Computed values

Formula  Symmetry  Case  Method  Result  lab value
CsNa₂RhCl₆  #148  -  DFT-HSE06  computed smallest direct gap 3.751 eV  -
Tl₂CaGeS₄  #121  -  DFT-HSE06  computed smallest direct gap 1.704 eV; hole mass (harmonic mean over directions) 0.642 m_e  -
Cs₂KInBr₄  #10  at 4.5 GPa  HISS  computed smallest direct gap 3.818 eV  -
Ca₂PI  #164  -  DFT-r2SCAN  computed smallest direct gap 1.750 eV  -
TaNO  I41md  -1.5% biaxial strain in the (001) plane  optB88-vdW  computed smallest direct gap 1.983 eV  unstrained TaNO (C2/m): smallest direct gap 2.59 eV (powder, optical)
hafnium oxide  #164  -  TASK  computed smallest direct gap 6.402 eV  HfO2 (monoclinic, P21/c): smallest direct gap 5.61 eV (powder, 300 K, diffuse reflectance)
NiAs-type MgSe  P63/mmc  -0.75% biaxial strain in the (0001) plane  MS0  computed smallest direct gap 3.507 eV  unstrained MgSe (zinc blende, F-43m): band gap 4.05 eV (300 K)
Al₂B₃N₅  #160  -2.25% biaxial strain in the (0001) plane, other dimensions held  HLE17  computed smallest direct gap 4.592 eV  -
RbNa₂TaSe₄  #121  at 4 GPa  DFT-HSE06  computed smallest direct gap 2.839 eV  -
CdIn₂GeSbAs₃  #8  +1.5% uniaxial strain along [010], other dimensions held  DFT-HSE06  computed smallest direct gap 0.239 eV  -
MgSe₂  #140  -  DFT-HSE06  computed smallest direct gap 1.008 eV  -
KBrCl₂  #194  -  DFT-PBEsol  computed smallest direct gap 2.418 eV  -
InAl3P2Sb2  Cm  on the lattice of GaAl3P2Sb2  BEEF-vdW  computed smallest direct gap 1.165 eV  -
Ga5AsSb4  Imm2  -  HSEsol  computed smallest direct gap 0.562 eV  GaAs0.2Sb0.8 (alloy, F-43m): band gap 0.68 eV (polycrystal, 300 K, optical)
barium zinc oxysulfide  #186  -  PBEsol+U  computed smallest direct gap 2.467 eV  -
nitrogen  #194  +4.5% uniaxial strain along [11-20]  BEEF-vdW  computed smallest direct gap 6.925 eV  N2 (Pa-3): optical gap 8.5 eV (film, 6 K, VUV absorption)
ZrPd₂O₆  #162  +1% uniaxial strain along [1-100], other dimensions held  ωB97X  computed smallest direct gap 7.708 eV  -
α-zinc pyrovanadate  -  +3% biaxial strain in the (001) plane, other dimensions held  DFT-r2SCAN  computed smallest direct gap 3.014 eV  -
Cd2Hg3Te5  R3m  -  DFT-HSE06  computed smallest direct gap 0.387 eV  -
Cd₅STe₄  #82  +3.38% shear strain between [001] and [110]  DFT-HSE06  computed smallest direct gap 1.461 eV; energy relative to the unstrained cell 2.547 meV/atom; shear stress 0.730 GPa  -
BeCd₂Zn₂Se₅  #44  -  r²SCANh  computed smallest direct gap 2.195 eV  -
Ag₂CdSnSe₄  #121  +1.5% biaxial strain in the (110) plane  DFT-HSE06  computed smallest direct gap 0.718 eV; energy relative to the unstrained cell 2.746 meV/atom; mean in-plane stress, positive in tension 1.106 GPa  -
Na₂TlCl₃  #71  -  DFT-r2SCAN  computed smallest direct gap 3.680 eV  -
SrCdSn₂O₆  #146  -  DFT-HSE06  computed smallest direct gap 2.959 eV  -
PbClBr  P4/nmm  -  DFT-HSE06  computed smallest direct gap 3.927 eV  -
SnSi₇  #38  +0.75% uniaxial strain along [001]  DFT-HSE06  computed smallest direct gap 0.934 eV  -
Mg2CdZnO4  P-42m  -  PBEsol+U  computed smallest direct gap 1.519 eV  -
SiO2  I-42d  +3% uniaxial strain along [110]  DFT-PBEsol  computed smallest direct gap 5.717 eV  unstrained SiO2 (P42/mnm): optical gap 8.75 eV (single crystal, 290 K, optical absorption threshold)
AcGaF₆  #166  at 8 GPa  r²SCAN+SOC  computed smallest direct gap 7.601 eV  -
Ba2LaNbO6  C2/m  -1% uniaxial strain along [100]  DFT-PBEsol  computed smallest direct gap 3.245 eV  -
Ag₂InBS₄  #82  +3% biaxial strain in the (001) plane, other dimensions held  WC  computed smallest direct gap 1.058 eV  -
LaScCu₂O₂Te₂  #99  -  DD-RSH-CAM  computed smallest direct gap 2.110 eV  -